Simulation summary

LuYO2F2 (space group R3m) | r2SCAN meta-GGA | volume 12.7 Å³/atom
Ti24Mo8C24O (space group Pm), spin-paired calculation | r2SCAN meta-GGA | volume 11.1 Å³/atom
Ho10AsTe11 (space group P-1), spin-paired calculation | r2SCAN+rVV10 | volume 29.9 Å³/atom
Ba2NiO4 (space group I4/mmm) | r2SCAN meta-GGA | volume 14.6 Å³/atom
Mg7NiO8 (space group Fm-3m) | r2SCAN meta-GGA | volume 9.2 Å³/atom
CdZnSi2P4 (space group I-4) | r2SCAN+rVV10 | volume 19.9 Å³/atom
Sr2Ti3O8 (space group C2/m) | r2SCAN meta-GGA | volume 13.3 Å³/atom
Tm2MnGe4O12 (space group Cmme) | r2SCAN+U | volume 12.6 Å³/atom
V6GeAs (space group Pm-3) | r2SCAN meta-GGA | volume 13.2 Å³/atom
terbium manganite (TbMnO3) (space group Pnma) | r2SCAN+U | volume 11.4 Å³/atom; vs observed: volume = 11.43 Å³/atom (diffraction)
Cu2TaPdTe4 (space group P-42m) | r2SCAN+rVV10 | volume 26.1 Å³/atom
FeSb3O7 (space group C2221) | r2SCAN+rVV10 | volume 12.6 Å³/atom
Ba2MoO3F4 (space group Cc) | r2SCAN meta-GGA | volume 15.7 Å³/atom
LiRu2B2 (space group Cmmm) | r2SCAN meta-GGA | volume 9.9 Å³/atom
Hg7Cd24GaSe32 (space group P-43m) | r2SCAN+rVV10 | volume 28.5 Å³/atom
Pd8Pt7NbF48 (space group R-3) | r2SCAN0 | volume 13.3 Å³/atom
Ni15ZnSi24 (space group P3m1) | r2SCAN meta-GGA | volume 13.0 Å³/atom
LiPa3O8 (space group Pm-3m) | r2SCAN meta-GGA | volume 12.6 Å³/atom
KFeP (space group P4/nmm) | r2SCAN+rVV10 | volume 26.2 Å³/atom
Zn2GaO2N (space group Cmc21) | HSE06 hybrid DFT | volume 11.8 Å³/atom
cuprite (dicopper oxide), spin-paired calculation | r2SCAN+U | volume 12.8 Å³/atom; vs observed: Cu2O (Pn-3m): volume = 12.97 Å³/atom (diffraction)
Nb2MoB2 (space group P4/mbm) | r2SCAN meta-GGA | volume 12.2 Å³/atom
Sr4Ru2O9 (space group P321) | r2SCAN meta-GGA | volume 14.5 Å³/atom
Nb2Si (space group I4/mcm) | r2SCAN+rVV10 | volume 16.2 Å³/atom